[DFT (PBEsol)] Cd2Be5S7 (R3m): formation energy per atom = -0.8 eV/atom
[EV93] MgPbZn₂Te₄ (Amm2, orthorhombic), cell parameters taken from MgCdZn₂Te₄: hole conductivity effective mass (directional harmonic mean) = 0.433 m_0
[r²SCAN+rVV10] 1T-niobium(IV) selenide: formation energy per atom = -0.9 eV/atom
[PET-MAD-S 1.6+D3(BJ) (machine-learned potential)] Sc5C3N (P63mc): incompressibility = 119 GPa
[HSE12s] Co₂PdPtMn₈ (C2/m, monoclinic), cell parameters taken from Co₂PdPtNi₈: calculated band-gap energy = 0.0 eV
[r²SCAN+D3(BJ)] C₁₀H₈I₂N₂Pt (C2/c, monoclinic), under 2 GPa: lowest zone-center optical phonon frequency (negative if imaginary) = 17.73 cm-1
[vdW-DF] AlSc2CSn (P4/mmm): near-Fermi-level density of states (DOS, window half-width ≈ 0.2 eV) = 0.501 states/eV per atom
[SOGGA] KAlTe₂ (P4₂/m, tetragonal): electron effective mass m* = 0.69 m_0
[PET-OMat-S (machine-learned potential)] Ni₅In₂Bi (I4/mmm, tetragonal): incompressibility = 123 GPa
[DFT (PBEsol)] La₂RhIn₈ (P4/mmm, tetragonal), +0.75% shear deformation between [001] and [110]: near-Fermi-level density of states (DOS, window half-width ≈ 0.4 eV) = 0.416 states/eV per atom, E(ε) − E(0) = 0.168 meV/atom, tangential stress = 0.293 GPa
[r2SCAN meta-GGA] moganite (silicon(IV) oxide) (C2/c, monoclinic): calculated lowest direct band-gap energy E_dir = 6.761 eV [observed: SiO2 (P42/mnm): optical gap 8.75 eV (single crystal, 290 K, optical absorption threshold)]
[r2SCAN meta-GGA] Fe₇Mn₃ (P3m1, trigonal): formation energy per atom = 0.6 eV/atom
[r²SCAN+rVV10] C₅Cl₃MnO₅Sn (P2₁/c, monoclinic), +2% biaxial strain parallel to (001), zero out-of-plane strain (remark: doubtful): hole conductivity effective mass (directional harmonic mean) = 9.044 m_0
[HISS] Ni₈Zn (I4/mmm, tetragonal) (remark: doubtful: the cell isn't fully relaxed): near-Fermi-level density of states (DOS, window half-width ≈ 0.2 eV) = 0.236 states/eV per atom, spin polarization near E_F = -9.38 %, maximum local spin moment = 1.011 Bohr magnetons
[DFT (PBEsol)] RbTlLi2Cd2Te4 (C222): elastic Debye temperature θ_D = 140.4 K
[HSE06 hybrid DFT] Ca2ZnO3 (Immm): average volume per atom = 12 Å^3/atom
[SCAN+rVV10] Sc₂S₂Se (Immm, orthorhombic), +1.5% shear deformation between [001] and [100]: calculated band-gap energy = 1.5 eV
[HISS] ZrPb (Cmcm): calculated band-gap energy = 0.0 eV
[revTPSS] InAl₃As₃P (Amm2, orthorhombic), +3% shear deformation between [100] and [001]: strong optical absorption onset E_onset at 10 μm⁻¹ = 2.524 eV, reflectivity R(λ = 589 nm) = 33.20 %, refractive index n (λ = 589 nm) = 3.709, k at 589 nm = 0.189, refractive index n (λ = 193 nm) = 1.248, k at 193 nm = 2.625
[DFT (PBEsol)] Pb₂Cd₄Se₃Te₃ (Cm, monoclinic), under 4.5 GPa: lattice parameter a = 7.132 Å, b = 12.48 Å, unit-cell edge length c = 8.128 Å, D_calc = 7.271 g/cm^3, mean nearest-neighbor separation = 2.697 Å, shortest center-to-vertex distance in the Se coordination polyhedron = 2.557 Å
[DFT-LDA] InBi₃STe₅ (Cm, monoclinic): electron effective mass m* = 0.16 m_0
[DFT (PBEsol)] Li₂InGaS₄ (I4̄2m, tetragonal): median optical excitation energy = 6.150 eV
[MS-B86bl] MgCd₃SeSTe₂ (Cm, monoclinic): calculated band-gap energy = 1.1 eV
[HSE12] Sr₂RuFeS₆ (C2/m, monoclinic): calculated band-gap energy = 0.0 eV